Computed values

MACE-MPA-0 (machine-learned potential) gives Bi1 Ge1 Sb1 Se4 (I-4m2, No. 119) a V/N of 27 Å³/atom.
PBEsol gives gallium monophosphide (R-3m, No. 166) a V/N of 20 Å³/atom. As measured, GaP (F-43m) has a volume of 20.24 Å³/atom (diffraction).
PBEsol gives Mo4 Ta1 Ti1 W2 (P4/mmm, No. 123) a V/N of 16 Å³/atom.
PET-MAD-S 1.6+D3(BJ) (machine-learned potential) predicts that Al1 B1 N1 P1 (P-6m2, No. 187) (-1.5% axial strain in the [11-20] direction) has a V/N of 14 Å³/atom.
PBEsol predicts that lithium metatantalate (Pnma, No. 62) has a V/N of 10 Å³/atom. When LiTaO3 (R3c) is measured, the volume is 10.57 Å³/atom (293 K, diffraction).
PBE predicts that Pt5 Ta3 W2 (P4/mmm, No. 123) (ε<sub>biax</sub> = -2.25% in the (001) plane) has a V/N of 16 Å³/atom.
r2SCAN gives Ba2HfNbO6 (P4/mmm) a V/N of 14 Å³/atom.
PBEsol gives Mo1 O12 W3 (P4mm, No. 99) (ε<sub>biax</sub> = -1.5% in the (001) plane) a V/N of 14 Å³/atom.
PBE+D3(BJ) gives S3 Se1 Sn1 V1 (P3m1, No. 156) (-2.4% axial strain in the [1-100] direction) a V/N of 20 Å³/atom.
PET-OMat-S+D3(BJ) (machine-learned potential) gives As1 Ga5 P4 (Imm2, No. 44) a V/N of 21 Å³/atom.
PET-OMat-S (machine-learned potential) gives Fe2Co3Ni3 (P-4m2) a V/N of 11 Å³/atom.
r2SCAN gives B2 Co3 Zr1 (P6/mmm, No. 191) (+1% axial strain in the [11-20] direction) a V/N of 10 Å³/atom. Experiment gives unstrained B2 Co3 Zr1 (P6/mmm) a volume of 10.39 Å³/atom (diffraction).
PBE+U predicts that Ag3 Co1 O3 (P4<sub>2</sub>/mnm, No. 136) has a V/N of 15 Å³/atom.
PET-OMat-S+D3(BJ) (machine-learned potential) predicts that Ga1 In3 S1 Se3 (P3m1, No. 156) (ε<sub>biax</sub> = +1.2% in the (0001) plane) has a V/N of 28 Å³/atom.
PBEsol gives Co1 Fe1 O2 (P3m1, No. 156) a V/N of 9 Å³/atom.
WC gives Mo2 Nb1 Si4 Ti1 (Pmm2, No. 25) a V/N of 15 Å³/atom.
WC gives bct elemental tin (I4/mmm, No. 139) a V/N of 26 Å³/atom. As measured, it has a volume of 29.51 Å³/atom (diffraction).
rev-vdW-DF2 predicts that Se2 Sn1 Te1 Zn2 (P3m1, No. 156) has a V/N of 27 Å³/atom.
rev-vdW-DF2 predicts that Hg1 Pb1 Se2 (P3m1, No. 156) has a V/N of 29 Å³/atom.
PET-OMat-S (machine-learned potential) predicts that C2 Hf1 N3 Zr4 (R-3m, No. 166) (+2.4% axial strain in the [0001] direction) has a V/N of 13 Å³/atom.
rigid-ion Morse (force field) gives Mg1 O2 Zn1 (P3m1, No. 156) (ε<sub>biax</sub> = -1.5% in the (0001) plane) a V/N of 12 Å³/atom.
r2SCAN predicts that calcium titanium trioxide (P4mm, No. 99) has a V/N of 12 Å³/atom. As measured, CaTiO3 (Pnma) has a volume of 11.17 Å³/atom (298 K, diffraction).
PBE predicts that Al1 Ga1 In1 Sb3 (P3m1, No. 156) has a V/N of 33 Å³/atom.
r2SCAN predicts that Al1 B1 Sb2 (P3m1, No. 156) has a V/N of 24 Å³/atom.